First-principles data

When tetragonal CaPb2SnTe4 (No. 123) (biaxially strained by +2.4% in the (001) plane, cell otherwise fixed) is calculated with r2SCAN, the lowest q = 0 optical phonon frequency ν_opt (minus sign if imaginary) is -64.76 cm⁻¹.

We ran PBEsol on CuAlTe2 (I-42d) and found that its lowest q = 0 optical phonon frequency ν_opt (minus sign if imaginary) is 57.20 cm⁻¹, its average κL at 300 K is 12.36 W m-1 K-1, its lattice thermal conductivity perpendicular to the c axis at 300 K is 12.40 W m-1 K-1, its c-axis phonon thermal conductivity κph at T = 300 K is 12.28 W m-1 K-1 and its mean κ_lat of the monoisotopic crystal at T = 300 K is 12.67 W m-1 K-1. In experiments on it, the thermal conductivity is 0.032 W/(cm K) (chalcopyrite), the thermal conductivity is 5.6 W/(m K) (300 K, less the electrons' part) and the thermal conductivity is 0.0325 W/(cm K) (chalcopyrite).

We ran PET-MAD-S 1.6 (machine-learned potential) on tetragonal CsHgF (No. 129) and found that its lowest q = 0 optical phonon frequency ν_opt (minus sign if imaginary) is 20.23 cm⁻¹.

We ran MACE-MPA-0 (machine-learned potential) on cubic Y6InSnC2 (No. 225) (lattice fixed to that of Y6SnGeC2) and found that its lowest q = 0 optical phonon frequency ν_opt (minus sign if imaginary) is 44.94 cm⁻¹.

When tetragonal CsTlSe (No. 129) is calculated with PBEsol, the lowest q = 0 optical phonon frequency ν_opt (minus sign if imaginary) is -26.29 cm⁻¹.

We ran PET-OMAD-S (machine-learned potential) on rhombohedral Mn (No. 166) and found that its lowest q = 0 optical phonon frequency ν_opt (minus sign if imaginary) is 127.1 cm⁻¹.

We ran MACE-MPA-0+D3(BJ) (machine-learned potential) on 2-MnP4 and found that its lowest q = 0 optical phonon frequency ν_opt (minus sign if imaginary) is 99.61 cm⁻¹.

We ran HSE06 on ScAl2Si (Cmcm) and found that its lowest q = 0 optical phonon frequency ν_opt (minus sign if imaginary) is 129.8 cm⁻¹.

We ran PET-OMat-S (machine-learned potential) on rhombohedral SrNiMn2 (No. 160) (remark: not the ground state) and found that its lowest q = 0 optical phonon frequency ν_opt (minus sign if imaginary) is 72.76 cm⁻¹.

When tetragonal Co2HfSi2 (No. 139) (biaxial ε∥ = -2%, (110) plane) is calculated with HISS, the lowest q = 0 optical phonon frequency ν_opt (minus sign if imaginary) is 145.9 cm⁻¹.

We ran MACE-MPA-0 (machine-learned potential) on orthorhombic Y2Mn2CoRuGe4 (No. 21) and found that its lowest q = 0 optical phonon frequency ν_opt (minus sign if imaginary) is 64.66 cm⁻¹.

When trigonal MgCd5S3Se3 (No. 156) is calculated with PET-MAD-S 1.6+D3(BJ) (machine-learned potential), the lowest q = 0 optical phonon frequency ν_opt (minus sign if imaginary) is 23.54 cm⁻¹.